Computed values

With B3LYP, we obtain for InGa5N6 (indium gallium nitride) in P3m1, #156 a calculated min. direct gap of 2.398 eV.
Calculations on SnSi2 (tin silicide) in I4_1/amd, #141 (-2.25% (001) biaxial strain) with r2SCANh (remark: doubtful) yield a calculated band-gap energy of 0.63 eV.
In experiments on unstrained TaCo2Al (Fm-3m), the ordered moment is 0.75 μB (for Co). With WC, we obtain for L21 TaCo2Al (uniaxially strained by -1.5% along [110]) a density of states within about 0.2 eV of the Fermi energy of 0.462 states/eV per atom, an avg. Fermi velocity v_F of 2.810 10⁵ m/s, a spin polarization P close to the Fermi level of 14.66 % and a max. atomic spin moment m_s of 1.001 μB.
With r2SCAN meta-GGA, we obtain for Mg3Zn3S4Te2 in P3m1, #156 a directionally averaged hole effective mass (harmonic mean) of 0.450 m_e.